Computed values

| Formula | Symmetry | Case | Theory | Volume [Å³/atom] | observed |
|---|---|---|---|---|---|
| RhCu₂Al | P4/mmm | - | MS-B86bl | 12.6 | - |
| ZrS₂ | R3̄m | at 2 GPa | vdW-DF-C09 | 21.3 | - |
| Fe₉Ge | C2/m | at 20 GPa | r²SCAN | 10.8 | - |
| Y₃LiNiCuAl₃ | P6̄ | - | GGA-PBEsol | 18.9 | - |
| CdHg5Se2Te4 | Cm | at 2 GPa | GGA-PBEsol | 31.2 | - |
| Pb₂GeO₄ | P1 | - | LDA | 15.4 | - |
| Li₃PS₄ | P4̄3m | - | r²SCAN | 19.6 | - |
| LaB₂C₂ | P4/mbm | - | SCAN | 11.5 | volume = 11.55 Å³/atom (diffraction) |
| HfTi₂Cr | Immm | - | r²SCAN | 16.9 | - |
| 4H-ZnS | P6₃mc | -0.5% uniaxial strain along [0001] | BEEF-vdW | 20.4 | unstrained ZnS (4-layer polytype, P63mc): volume = 19.81 Å³/atom (diffraction) |
| CsRbAl₂S₄ | C2 | - | GGA-PBEsol | 29.0 | - |
| BaGeTe₂ | R3̄m | - | GGA-PBEsol | 33.5 | - |
| Sc₂Nb₂O₇ | C2/m | - | PET-OMat-S (machine-learned potential) | 14.2 | - |
| Sb₃GaP₄ | P3m1 | - | HSE | 31.9 | - |
| tetragonal zircon BiVO₄ | - | -1.6% biaxial strain in the (001) plane | r²SCAN | 14.0 | unstrained BiVO4 (I41/amd): volume = 14.63 Å³/atom (diffraction) |
| AlNbO4 | F-43m | - | SevenNet-0 (machine-learned potential) | 24.5 | - |
| Mg₄BiSbAs₂O₁₂ | Amm2 | - | MACE-MPA-0 (machine-learned potential) | 13.6 | - |
| Ga₂Al₃P₃As₂ | R3m | +1% biaxial strain in the (0001) plane | r2SCAN+rVV10 | 21.5 | - |
| HgZn₄SSe₄ | R3m | +1% biaxial strain in the (10-10) plane | CAM-B3LYP | 24.0 | - |
| Sc₂SiAl | Pmma | - | r²SCAN | 18.3 | - |
| Ti₄TaCo₃ | P4/mmm | - | HSE | 13.9 | - |
| Cu2In2SSe3 | C2 | - | HISS+SOC | 23.7 | - |
| Mg₃ZnO₄ | P3m1 | - | PET-OMAD-S (machine-learned potential) | 11.9 | - |
| Sr2AlNbO6 | Fm-3m | -1% biaxial strain in the (001) plane | MACE-MPA-0 (machine-learned potential) | 12.1 | - |